DFT results

Q: What does r²SCAN+rVV10 give for BaSnF4 (P4/nmm) (remark: or more)?
A: The effective hole mass m_h* along the direction of largest mass is 50 mₑ.

Q: What does r²SCAN+rVV10 give for Bi2 Po2 Sn1 Te2 (No. 166)?
A: The volumetric mass density is 8.28 g cm⁻³, the E_hull (compound itself excluded from the hull) is -17 meV/atom and the crystal binding energy relative to isolated atoms is 2.88 eV/atom.

Q: What does r²SCAN+rVV10 give for Na1 Se3 Y1 Zn1 (No. 63)?
A: The electron effective mass is 0.57 mₑ.

Q: What does r²SCAN+D4 give for Hg2AsCl (Pmma)?
A: The electron density-of-states effective mass is 0.15 mₑ, the closest approach in energy of the next band to the lowest conduction band in the vicinity of the CBM is 1.06 eV, the effective electron mass m_n* in the direction of lowest mass is 0.05 mₑ, the electron effective mass in the heaviest direction is 0.30 mₑ, the energy of the next band above the CBM at the same k-point, relative to the CBM is 1.16 eV and the valence-band DOS effective mass is 0.67 mₑ.

Task: estimate the r²SCAN+D4 result for Cl1 H4 N1 (No. 215).
Answer: volumetric mass density 1.61 g cm⁻³ and E_hull (compound itself excluded from the hull) -85 meV/atom
Experimentally, Cl1 H4 N1 (solid, Pm-3m) has a density of 1.53 g/cm³ (298 K).

Task: estimate the r²SCAN, of the electrons alone, at long wavelengths result for CsNaAc2O4 (R3m).
Answer: optical index n 1.878 and birefringence magnitude 0.147

Task: estimate the r²SCAN+rVV10 result for Ag1 Lu1 Se2 (No. 109).
Answer: calculated E_g 0.96 eV

Task: estimate the r²SCAN+rVV10 result for Mg4 Rh2 Sn1 Zn1 (No. 115).
Answer: volumetric mass density 6.16 g cm⁻³, crystal binding energy relative to isolated atoms 3.32 eV/atom and density of states at the Fermi level 0.396 per eV per atom

Q: What does hybrid DFT (HSE06) give for Cd8 O11 Rb6 (No. 15)?
A: The calculated lowest direct bandgap is 1.73 eV.

Q: What does hybrid DFT (HSE06) give for Cs2 Ge2 O3 (No. 166)?
A: The calculated lowest direct bandgap is 1.88 eV.

Q: What does DFT (r2SCAN) give for Ni2CuAgSn4 (P-3m1)?
A: The formation energy per atom is -0.09 eV/atom.

Task: estimate the DFT (r2SCAN) result for H3 Y1 (No. 223).
Answer: atomic volume 8.8 Å³ per atom
When H3 Y1 (P-3c1) is measured, the volume is 9.57 Å³/atom (diffraction).